DFT results

Formula & Space group & Theory & Volume per atom [Å³ per atom] & experimental value \\
\hline
CaPb$_{2}$S$_{3}$ & Immm & r2SCAN+rVV10 & 25.2 & - \\
Sc$_{5}$Zr$_{5}$Ga$_{6}$ & Amm2 & r2SCAN & 20.4 & - \\
ScTaPd$_{2}$Sn$_{2}$ & Pmn2$_{1}$ & r2SCAN & 20.6 & - \\
CaAu$_{2}$GaGe & P4/nmm & r2SCAN & 20.3 & - \\
HfFe6Ge6 & Immm & r2SCAN & 13.8 & HfFe6Ge6 (P6/mmm): volume = 13.48 Å³/atom (diffraction) \\
YPtIn4 & Cmcm & r2SCAN & 23.0 & - \\
Ir7Pt & Fm-3m & r2SCAN & 14.3 & - \\
TiTaMo$_{2}$ & P4/mmm & r2SCAN & 16.2 & - \\
LiHgO & C2/m & r2SCAN+rVV10 & 14.2 & - \\
HfNiSi & Pnma & r2SCAN & 14.4 & - \\
CdSb$_{2}$ & Pna2$_{1}$ & r2SCAN+rVV10 & 35.3 & - \\
C$_{8}$H$_{5}$F & P2$_{1}$ & r2SCAN+rVV10 & 10.2 & volume = 10.87 Å³/atom (90 K, diffraction) \\
Ba$_{2}$AgGa$_{2}$ & C2/m & r2SCAN & 31.8 & - \\
C$_{15}$H$_{12}$CoN$_{6}$O$_{3}$ & P$\bar{1}$ & r2SCAN+rVV10 & 10.8 & - \\
Sr2CuSn6 & Amm2 & r2SCAN & 28.4 & - \\
CaPd$_{2}$GaSi & P4/nmm & r2SCAN & 18.1 & - \\
Sr8Ca & I4/mmm & r2SCAN & 55.4 & - \\
RbMgGaF6 & Imma & r2SCAN & 14.6 & - \\
Y$_{4}$Ta$_{2}$Ge$_{3}$C$_{3}$ & C2/c & r2SCAN & 17.8 & - \\
NaBaFeH6 & F-43m & r2SCAN & 12.4 & - \\
CrIr & Pmma & r2SCAN & 13.4 & - \\
Y$_{6}$Sb$_{3}$AsSe$_{2}$ & C2/m & r2SCAN+rVV10 & 26.7 & - \\
C$_{7}$H$_{13}$Br$_{3}$OTe & P$\bar{1}$ & r2SCAN+rVV10 & 12.2 & - \\
Fr5TlCl6 & C2/m & r2SCAN+rVV10 & 41.8 & - \\
Ni8GaSb2 & C2/m & r2SCAN & 12.7 & - \\
YAuSb & P3m1 & r2SCAN+rVV10 & 24.4 & - \\
Ag2CuGaS4 & I-4 & r2SCAN & 20.6 & - \\
Mg$_{2}$HfNi$_{9}$ & R$\bar{3}$m & r2SCAN & 12.5 & - \\
Sr4IrPd & C2/c & r2SCAN & 32.8 & - \\
MgRuBi & P4/nmm & r2SCAN & 20.8 & - \\
Mg4AuSn & Pnma & r2SCAN & 21.2 & - \\
Mg$_{2}$Pt$_{2}$Ga$_{3}$ & C2/m & r2SCAN & 17.1 & - \\